Dion–Jacobson layered perovskite Nb$_2$LaCsO$_7$ / PBE (remark: doubtful: it includes the strain energy of another functional's geometry) / energy of formation -2.81 eV/atom
Li2Ca (Fd-3m) / vdW-DF-cx / energy of formation -0.03 eV/atom; vs experiment: Li2Ca (P63/mmc): formation enthalpy = -8.701 kJ/mol (solution calorimetry in liquid Sn)
SnMg$_3$Se$_2$Te$_2$ (#47) / PBE (remark: doubtful: it includes the strain energy of another functional's geometry) / energy of formation -0.73 eV/atom
ordered Ge$_{0.5}$Si$_{0.5}$O$_2$ (#4) / PBE / energy of formation -2.14 eV/atom
WTaCN (#25) / PET-MAD-S 1.6 (machine-learned potential) / energy of formation -0.59 eV/atom
Al$_2$InSb$_3$ (#156) / PBE / energy of formation -0.14 eV/atom
ScLi$_6$La (#166) / PBEsol / energy of formation 0.24 eV/atom
CuNi$_4$Co$_2$Fe (#25) / PBE (remark: doubtful: it includes the strain energy of another functional's geometry) / energy of formation 0.02 eV/atom
Zr$_2$CN (#59) / LDA / energy of formation -1.48 eV/atom
Pb3Si5 (Amm2) / PBEsol / energy of formation 0.36 eV/atom
MnFeNi6 (P4/mmm) / PBEsol (remark: doubtful: it includes the strain energy of another functional's geometry) / energy of formation -0.09 eV/atom
Mo$_3$TiN$_4$ (#164) / PBE / energy of formation -0.69 eV/atom